DFT results

Crystal; Space group; Method; Volume per atom [Å³ per atom]; observed
Y3Re5In; P63/mmc; DFT-r2SCAN; 19.3; -
cubic FeRuSi2; Fm-3m, #225; DFT-r2SCAN; 11.4; -
tetragonal Hg2PoTe; I-42d, #122; r2SCAN+rVV10; 36.3; -
triclinic ZrMo6S8; P-1, #2; DFT-r2SCAN; 19.1; -
Ga4Si2As2TeSe3; P3m1; vdW-DF3-opt2; 24.9; -
rhombohedral ZnSn7O8; R3, #146; r2SCAN+rVV10; 18.4; -
orthorhombic NO2F; Cmcm, #63; r2SCAN+rVV10; 13.0; -
monoclinic K2BaSnSeS3; Cc, #9; DFT-r2SCAN; 29.7; -
monoclinic TiNb2WO8; C2/m, #12; optB86b-vdW; 11.4; -
tetragonal Ti2AlC; P4/nmm, #129; DFT-r2SCAN; 13.5; -
tetragonal Pb5InTe4; I4/mmm, #139; DFT-PBEsol; 32.7; -
rhombohedral TiSnCl6; R-3, #148; r2SCAN+rVV10; 24.9; -
rhombohedral HgCd7S16; R-3, #148; r2SCAN+rVV10; 21.1; -
wakefieldite (YVO4); -; r2SCAN+U; 13.3; volume 13.28 Å³/atom (diffraction)
cubic RhCdBi; F-43m, #216; r2SCAN+rVV10; 22.1; -
trigonal CuAu2TaTe4; P31, #144; DFT-r2SCAN; 29.4; -
SrCa3Ga4Si4; P-6m2; DFT-r2SCAN; 22.1; -
trigonal Mg3Al2N4; P-3m1, #164; DFT-HSE06; 11.0; -
rhombohedral BaW6Br11Cl3; R3, #146; DFT-r2SCAN; 32.1; -
LiCrO2; Pnma; DFT-r2SCAN; 8.4; LiCrO2 (R-3m): volume 8.76 Å³/atom (diffraction)
rhombohedral BiAuP2S6; R3, #146; DFT-r2SCAN; 24.1; -
hexagonal RbNbTe2; P63/mmc, #194; r2SCAN+rVV10; 29.1; -
monoclinic Bi2FeScO6; P21, #4; DFT-r2SCAN; 13.1; -
orthorhombic KAgThS3; Cmcm, #63; r2SCAN+rVV10; 25.6; -
hexagonal InS; P63/mmc, #194; DFT-r2SCAN; 27.5; InS (Pnnm): volume 23.29 Å³/atom (diffraction)
TlSe-type InGaTe2; -; r2SCAN+rVV10; 29.8; -
orthorhombic MnTcO3; Pnma, #62; r2SCAN+U; 10.8; -
TlAg2RhO4; P-31m; DFT-HSE06; 14.3; -
monoclinic OsSi2; C2/m, #12; DFT-PBEsol; 14.0; -
Ba4GaSb3O12; R-3m; r2SCAN+rVV10; 14.1; -
monoclinic Sc2Sn3Te6; C2/m, #12; r2SCAN+rVV10; 31.7; -
tetragonal YTc2; P41212, #92; DFT-r2SCAN; 18.5; YTc2 (P63/mmc): volume 18.43 Å³/atom (diffraction)